| Compound | Space group | System | Functional | Total magnetic moment per atom [μB/atom] | experimental value |
|---|---|---|---|---|---|
| Li3NpO4 | #69 | - | PBEsol+U | 0.25 | - |
| CrNbZn4 | F-43m | - | vdW-DF | 0.16 | - |
| Mn2CoSn | #216 | pressurized to 15 GPa | PBEsol | 0.75 | Mn2CoSn (F-43m) at ambient pressure: saturation moment per atom = 0.745 μB (polycrystal, 5 K, SQUID) |
| MgV2O5 | #63 | shear strain of +3.38% between the [001] and [100] directions | LAK | 0.25 | - |